Simulation summary

## TlKI2 [R-3m]
HSE06 hybrid DFT results
lattice constant a: 5.042 Å
lattice constant c: 24.78 Å
density: 4.542 g/cm³
mean distance to the nearest neighbour: 3.568 Å

## C8H10N2 [P21/c], pressurized to 8 GPa
r2SCAN+D3(BJ) results
lattice constant a: 5.962 Å
lattice constant b: 6.075 Å
lattice constant c: 8.004 Å
density: 1.676 g/cm³
mean distance to the nearest neighbour: 1.099 Å
shortest distance from C to its first shell of neighbours: 1.084 Å

## Si2CN4 [Aea2], under uniaxial strain of +0.5% in the [010] direction
HSE06 hybrid DFT results
lattice constant a: 5.467 Å
lattice constant b: 13.97 Å
lattice constant c: 4.853 Å
density: 2.226 g/cm³
mean distance to the nearest neighbour: 1.490 Å
shortest distance from N to its first shell of neighbours: 1.200 Å
measured: Si2CN4 (Aea2): a = 5.44, b = 13.58, c = 4.81 Å (powder, diffraction, on the paper's own axes)

## ZnTe [P63/mmc], at 4 GPa
r2SCAN meta-GGA results
lattice constant a: 4.415 Å
lattice constant c: 6.343 Å
density: 5.987 g/cm³
mean distance to the nearest neighbour: 2.549 Å
measured: ZnTe (F-43m) at ambient pressure: density 5.65 g/cm³

## PbSrCl6 [R-3m]
r2SCAN+D3(BJ) results
remark: doubtful
lattice constant a: 11.26 Å

## PtZrSe3Te [Cm], pressurized to 1.5 GPa
r2SCAN+rVV10 results
lattice constant a: 13.95 Å
lattice constant b: 3.728 Å
lattice constant c: 6.252 Å
density: 7.382 g/cm³
mean distance to the nearest neighbour: 2.579 Å

## Rh2CrTe4 [C2/m]
DFT (PBEsol) results
lattice constant a: 12.78 Å
lattice constant b: 4.016 Å
lattice constant c: 6.971 Å
density: 8.399 g/cm³
mean distance to the nearest neighbour: 2.656 Å
β of the conventional cell: 121.9 °

## Bi2SnAgTe4 [P2/m], pressurized to 8 GPa
r2SCAN meta-GGA results
lattice constant a: 7.192 Å
lattice constant b: 4.506 Å
lattice constant c: 7.335 Å
density: 8.700 g/cm³
mean distance to the nearest neighbour: 2.972 Å
shortest distance from Bi to its first shell of neighbours: 3.049 Å

## Sc3Cu4 [I4/mmm]
r2SCAN meta-GGA results
lattice constant a: 3.292 Å
lattice constant c: 21.02 Å
density: 5.673 g/cm³
mean distance to the nearest neighbour: 2.670 Å
shortest distance from Sc to its first shell of neighbours: 2.694 Å
longest distance from Sc to its first shell of neighbours: 2.750 Å

## ordered Cd0.8Zn0.2S [I-4m2], under biaxial strain of -0.8% in the (001) plane
r2SCAN meta-GGA results
lattice constant a: 4.039 Å
lattice constant c: 29.48 Å
density: 4.662 g/cm³
mean distance to the nearest neighbour: 2.485 Å
shortest distance from S to its first shell of neighbours: 2.369 Å
longest distance from S to its first shell of neighbours: 2.538 Å

## V3WCN2 [Imm2], -2.4% biaxial strain in the (010) plane
r2SCAN meta-GGA results
lattice constant a: 4.003 Å
lattice constant b: 4.181 Å
lattice constant c: 8.012 Å
density: 9.330 g/cm³
mean distance to the nearest neighbour: 1.986 Å
shortest distance from N to its first shell of neighbours: 1.969 Å

## CO2 [P42/mnm], starting from the P41212 structure
r2SCAN+rVV10 results
remark: doubtful
lattice constant a: 4.194 Å

## Bi3SbV4O16 [P2], under biaxial strain of +1.6% in the (100) plane
r2SCAN meta-GGA results
lattice constant a: 4.958 Å
lattice constant b: 12.19 Å
lattice constant c: 5.383 Å
density: 6.167 g/cm³
mean distance to the nearest neighbour: 1.818 Å
shortest distance from V to its first shell of neighbours: 1.663 Å

## Pd5Pt4 [I4/mmm], pressurized to 6 GPa
r2SCAN meta-GGA results
lattice constant a: 9.881 Å
lattice constant c: 2.743 Å
density: 16.27 g/cm³
mean distance to the nearest neighbour: 2.693 Å
shortest distance from Pd to its first shell of neighbours: 2.693 Å
longest distance from Pd to its first shell of neighbours: 2.743 Å

## WAg4O5 [I4/m], under biaxial strain of -1% in the (001) plane
r2SCAN meta-GGA results
lattice constant a: 8.421 Å
lattice constant c: 3.837 Å
density: 8.488 g/cm³
mean distance to the nearest neighbour: 2.072 Å
shortest distance from O to its first shell of neighbours: 1.918 Å
longest distance from O to its first shell of neighbours: 1.927 Å

## ordered MoSnS3.5Se0.5 [P3m1], pressurized to 1 GPa
rVV10 results
lattice constant a: 3.534 Å
lattice constant c: 23.12 Å
density: 4.864 g/cm³
mean distance to the nearest neighbour: 2.536 Å
mean distance from the Mo site to its 6 nearest neighbours: 2.519 Å

## Zr3Pt2Ni [P21/m]
DFT (PBEsol) results
lattice constant a: 5.347 Å
lattice constant b: 4.239 Å
lattice constant c: 9.540 Å
density: 11.18 g/cm³
mean distance to the nearest neighbour: 2.719 Å
β of the conventional cell: 96.72 °

## AgTeS2 [Pmn21], pressurized to 1 GPa
r2SCAN meta-GGA results
lattice constant a: 3.599 Å
lattice constant b: 7.459 Å
lattice constant c: 7.183 Å
density: 5.160 g/cm³
mean distance to the nearest neighbour: 2.366 Å
shortest distance from Te to its first shell of neighbours: 2.316 Å

## CrVW3N5 [R3m], pressurized to 3 GPa
DFT (PBEsol) results
remark: not the ground state
lattice constant a: 2.832 Å
lattice constant c: 40.33 Å
density: 12.88 g/cm³
mean distance to the nearest neighbour: 2.088 Å
shortest distance from V to its first shell of neighbours: 2.043 Å
longest distance from V to its first shell of neighbours: 2.061 Å

## PbGe3Te4 [R3m], pressurized to 1 GPa
HSE06 hybrid DFT results
lattice constant a: 8.532 Å
lattice constant c: 11.21 Å
density: 6.593 g/cm³
mean distance to the nearest neighbour: 2.846 Å
shortest distance from Pb to its first shell of neighbours: 3.029 Å
longest distance from Pb to its first shell of neighbours: 3.169 Å

## C4H2N4S4 [C2/c], pressurized to 1.5 GPa
HSE06+D3 results
lattice constant a: 9.324 Å
lattice constant b: 4.720 Å
lattice constant c: 17.42 Å
density: 2.062 g/cm³
mean distance to the nearest neighbour: 1.359 Å
shortest distance from H to its first shell of neighbours: 1.082 Å
measured: C4H2N4S4 (C2/c): a = 9.706, b = 4.898, c = 18.008 Å (single crystal, 291 K, single-crystal X-ray diffraction, on the paper's own axes)

## AlLuH6 [R-3m], pressurized to 4 GPa
HSE06 hybrid DFT results
lattice constant a: 6.051 Å
lattice constant c: 5.834 Å
density: 5.601 g/cm³
mean distance to the nearest neighbour: 1.754 Å
shortest distance from Lu to its first shell of neighbours: 2.199 Å
longest distance from Lu to its first shell of neighbours: 2.246 Å

## W2Mo2SSe7 [P3m1], +0.5% biaxial strain in the (0001) plane
r2SCAN+rVV10 results
lattice constant a: 3.306 Å
lattice constant c: 26.03 Å
density: 7.711 g/cm³
mean distance to the nearest neighbour: 2.516 Å
shortest distance from S to its first shell of neighbours: 2.429 Å
longest distance from S to its first shell of neighbours: 2.429 Å

## RuTa5 [Cmmm]
r2SCAN meta-GGA results
lattice constant a: 4.655 Å
lattice constant b: 13.75 Å
lattice constant c: 3.225 Å
density: 16.18 g/cm³
mean distance to the nearest neighbour: 2.778 Å